First-principles data

r²SCAN gives a neutral oxygen vacancy (V_O) in Ga1 Gd3 O6 (space group Cmc2_1) a change of the net moment by a vacancy of 0.00 μB.

In the lab, Y2O3 (Ia-3) shows a bulk modulus of 145 GPa. r2SCAN+rVV10 predicts that cubic Y2O3 has a bulk modulus of 152 GPa.

r²SCAN predicts that orthorhombic Ba2SiO4 (space group Pnma) has a mean surface energy of the equilibrium shape of 0.79 J/m², a share of the equilibrium shape on its main form of face of 24 %, a flatness of the equilibrium shape of 1.16, an elongation of the equilibrium shape of 1.02, a sphericity of the equilibrium shape of 0.94 and a formation energy of a 5 nm particle of -3.163 eV per atom.

HSE06 predicts that Al2 Rb1 Sb1 Te2 (space group P-4m2) has a theoretical band gap of 1.72 eV.

r²SCAN predicts that a Co4 Mg1 Zr1(1 1 0) slab (space group F-43m) has a surface energy of 2.17 J/m2.

r²SCAN predicts that a Ca3 Zn4(0 0 1) slab (space group Immm) has an adsorption energy of whole N2 in r2SCAN of -0.49 eV.

HSEsol gives Ba1 Cd18 Se36 Zn17 (space group I-4) a theoretical band gap of 1.74 eV.

HSE06 predicts that Y2MnIrO6 (space group P21/c) has a magnetic moment of 0.00 μB/atom.

r²SCAN gives YNb4C5 (space group C2/m) a volume of 12.0 Å³/atom.

r2SCANh gives Ir1 O32 Sr16 Ta1 Ti6 (space group P4/mmm) a theoretical band gap with spin-orbit coupling of 1.31 eV, a density of 5.59 g/cm³ and an energy above competing phases of -4 meV/atom.

HSE06 predicts that F6 Sr1 Ti1 (space group Fm-3m) has a theoretical band gap of 7.16 eV.

r²SCAN predicts that NaAgAl2F8 (space group Amm2) has a shear modulus of 36 GPa and a Young's modulus of 93 GPa.

r²SCAN gives C1 Ti2 Tl1 (space group P6_3/mmc) a volume of 15.3 Å³/atom.

r2SCANh predicts that NiGa16Sn7O40 (space group Pmm2) has a formation energy of -1.87 eV/atom.

r²SCAN predicts that Ba2 Ir1 O3 Sc1 (space group Cmcm) has a shear modulus of 45 GPa and a Young's modulus of 114 GPa.

r2SCAN+rVV10 gives Ag5 Au1 Bi1 Cs12 Se4 Ta5 Te20 (space group F222) a density of 5.57 g/cm³ and a cohesive energy of 3.55 eV/atom.

r²SCAN predicts that Zr8AgAl2Pb4N4 (space group Pmm2) has a density of 8.02 g/cm³, a cohesive energy of 5.45 eV/atom and a states at Fermi level of 0.298 per eV per atom.

r2SCAN+rVV10 predicts that a Hf1 Te5(0 1 0) slab (space group Cmcm) has a work function of 4.52 eV.

r²SCAN gives a neutral nitrogen vacancy (V_N) in Hf1 N2 Tm1 (space group Fd-3m) (remark: 4f moments left out) a change of the net moment by a vacancy of 0.00 μB.

r²SCAN gives Al35 B1 N36 (space group P3m1) a volume of 10.3 Å³/atom.

r²SCAN gives Ge5 In1 Pt3 (space group Imm2) a volume of 18.7 Å³/atom.

r2SCAN+D4 gives LuScC (space group R3m) a mean surface energy of the equilibrium shape of 1.26 J/m², a flatness of the equilibrium shape of 1.28, an elongation of the equilibrium shape of 1 and a formation energy of a 5 nm particle of -0.320 eV per atom.

PBEsol gives O1 Ta1 (space group Pm-3m) a shear modulus of 180 GPa and a Young's modulus of 447 GPa.

r²SCAN predicts that a B6 Mo3 Ni20(0 0 1) slab (space group C2/m) (without spin polarization) has a surface energy of 2.41 J/m2.

optB86b-vdW gives ordered Sn0.5Ge0.5Te0.5Se0.5 (space group Pmc2_1) a volume of 27.4 Å³/atom.

r2SCAN+rVV10 predicts that a Ge28 Sb3(01-12) slab (space group R3m) has a surface energy of 1.11 J/m2.

r²SCAN gives Ge4 Hf3 Sb1 Te1 (space group Cmcm) a volume of 19.9 Å³/atom.

r²SCAN gives Mg3 Mo2 N10 Si2 Ta2 (space group P-3m1) (without spin polarization) a formation energy of -1.14 eV/atom.

r²SCAN gives Ag1 Hf1 O4 Sc1 (space group Pmc2_1) a shear modulus of 54 GPa and a Young's modulus of 145 GPa.

r2SCAN+rVV10 predicts that Be4 Li6 Mo9 N36 Na1 Si14 (space group Amm2) has a mean surface energy of the equilibrium shape of 1.16 J/m², a share of the equilibrium shape on its main form of face of 74 %, a flatness of the equilibrium shape of 5.21, an elongation of the equilibrium shape of 1.04, a sphericity of the equilibrium shape of 0.59 and a formation energy of a 5 nm particle of -1.043 eV per atom.

In the lab, B2 O3 (P3121) shows a volume of 9.05 Å³/atom (diffraction). PBE0 predicts that B2 O3 (space group Pbcn) has a volume of 7.5 Å³/atom.

HSE06 predicts that Al17P18H3 (space group R3m) has a theoretical least direct gap of 2.77 eV.